Computed values

Q: What does DFT-r2SCAN give for Li2Ta2SeS3 (space group P3m1)?
A: The static relative permittivity is 14.3.

Task: estimate the DFT-PBEsol result for LaY2HfO (space group P4/mmm).
Answer: DOS within ~0.2 eV of EF 0.988 states/eV per atom, GH 46.24 GPa, Young's modulus (Voigt–Reuss–Hill average) 116.2 GPa, c11 127.2 GPa, c12 71.10 GPa and c13 47.18 GPa

Task: estimate the DFT-HSE06 result for GaAl3N4 (space group P-4m2).
Answer: calculated direct gap Eg,dir 4.590 eV
As measured, Al0.75Ga0.25N (alloy, wurtzite, P63mc) has a band gap of 5.25 eV (film, 300 K, deep-UV photoluminescence).

Q: What does DFT-r2SCAN give for InGa2BSb4 (space group Pm) (remark: without LO-TO splitting)?
A: The highest Γ-point phonon frequency is 484 cm-1.

Q: What does DFT-PBEsol give for BiIrTi (space group F-43m, no. 216)?
A: The calculated bandgap energy is 0.74 eV.

Q: What does DFT (LDA) give for 2H-WS2 (uniaxially strained by -3% along [1-100])?
A: The E_strained − E_unstrained is 13.01 meV/atom and the uniaxial stress (+ tensile, − compressive) is -8.156 GPa.

Q: What does DFT-PBEsol give for Cu2IrHf (space group P4/mmm, no. 123) (remark: without LO-TO splitting)?
A: The highest Γ-point phonon frequency is 220 cm-1.

Q: What does HISS give for ordered GeS0.5Te1.5 (space group Cm, no. 8) (using the Si2STe3 cell parameters)?
A: The calculated bandgap energy is 0.77 eV.

Q: What does DFT-PBEsol give for PbSnGe3Si3 (space group Pm, no. 6) (-1.6% equibiaxial strain in (001))?
A: The largest Ge–ligand distance in the first coordination shell is 2.632 Å and the εzz (z normal to the (001) plane) is 0.841 %.

Task: estimate the DFT-PBEsol result for Cs3F2Br (space group P-3m1, no. 164).
Answer: harmonic mean of the directional hole effective masses 2.379 mₑ, GH 8.40 GPa, Young's modulus (Voigt–Reuss–Hill average) 22.06 GPa, c11 28.23 GPa and c12 13.85 GPa

Task: estimate the DFT-r2SCAN result for InZr2S (space group R3m, no. 160).
Answer: ρph(300 K) in the ab plane 36.53 μΩ-cm, ρph(300 K) along c 121.3 μΩ-cm, electron-phonon coupling strength λ 0.518 and conduction-electron mean free path at 300 K 3.759 nm

Q: What does HSE03 give for TiNH (space group F-43m, no. 216)?
A: The calculated direct gap Eg,dir is 1.251 eV.

Task: estimate the DFT-r2SCAN result for InGaBP3 (space group Cm).
Answer: harmonic mean of the directional hole effective masses 0.239 mₑ

Task: estimate the DFT-r2SCAN result for VTi3Zr2O2 (space group Imm2, no. 44) (ε = -3.6% along [010], all other strain components zero) (remark: without LO-TO splitting).
Answer: highest Γ-point phonon frequency 564 cm-1

Task: estimate the DFT-HSE06 result for In4BAs2PSb2 (space group Cm).
Answer: formation energy -0.11 eV atom⁻¹

Task: estimate the DSH result for ScBa2O3F (space group P4/nmm, no. 129) (using the Ba2YO3F cell parameters).
Answer: calculated bandgap energy 6.61 eV

Task: estimate the DFT-r2SCAN result for In4PAsN2 (space group P-42m).
Answer: formation energy -0.06 eV atom⁻¹

Task: estimate the MS-B86bl result for Pd7Zn (space group I4/mmm).
Answer: DOS within ~0.2 eV of EF 1.224 states/eV per atom

Q: What does DFT-HSE06 give for La2Rh3Ge (space group R-3m) (-3% biaxial strain in the (0001) plane) (remark: without LO-TO splitting)?
A: The highest Γ-point phonon frequency is 268 cm-1.

Q: What does DFT-r2SCAN give for Zr8Ni3Ge (space group P422)?
A: The DOS within ~0.4 eV of EF is 1.162 states/eV per atom.

Q: What does DFT-PBEsol give for ZrZnF6 (space group R-3, no. 148)?
A: The calculated bandgap energy is 6.31 eV.

Q: What does r2SCAN+SOC give for RuGe (space group R-3m, no. 166)?
A: The DOS within ~0.2 eV of EF is 1.186 states/eV per atom and the mean Fermi velocity ⟨vF⟩ is 2.808 10⁵ m/s.

Task: estimate the DFT-PBEsol result for Al5GaSbAs5 (space group P3m1, no. 156).
Answer: formation energy -0.33 eV atom⁻¹

Task: estimate the DFT-PBEsol result for Zn2Cd2Mg2SO5 (space group C2, no. 5) (remark: without LO-TO splitting).
Answer: highest Γ-point phonon frequency 512 cm-1

Task: estimate the DFT-r2SCAN result for GeSn8C (space group R3m, no. 160).
Answer: average volume per atom 30.2 Å3/atom

Task: estimate the DFT-PBEsol result for ordered Ba0.5Sr0.5CaOTe (space group P3m1, no. 156) (+2.4% equibiaxial strain in (0001)).
Answer: average volume per atom 29.1 Å3/atom

Task: estimate the DFT-HSE06 result for NbRu5 (space group P-62m).
Answer: bulk modulus B0 316 GPa

Task: estimate the DFT-r2SCAN result for SrMgIn3 (space group I-4m2).
Answer: ρ(300 K) 18.7 μΩ-cm

Task: estimate the PET-MAD-S 1.6 (machine-learned potential) result for TiS2 (space group Pbca) (remark: without LO-TO splitting).
Answer: highest Γ-point phonon frequency 393 cm-1

Q: What does r2SCAN+rVV10 give for MAX-phase GaMo2C (-1% equibiaxial strain in (0001))?
A: The calculated bandgap energy is 0.00 eV.
As measured, unstrained GaMo2C (P63/mmc) has a band gap of 0 eV (a metal, no gap).

Q: What does DFT-PBEsol give for Ca3Ag2Zn (space group Cmmm) (remark: without LO-TO splitting)?
A: The highest Γ-point phonon frequency is 183 cm-1.

Q: What does DFT (LDA) give for MnRh2Al3 (space group P4/mmm) (+3% biaxial strain in the (110) plane)?
A: The DOS within ~0.2 eV of EF is 0.341 states/eV per atom, the near-EF spin polarization is -10.80 % and the largest on-site spin moment is 2.333 Bohr magnetons.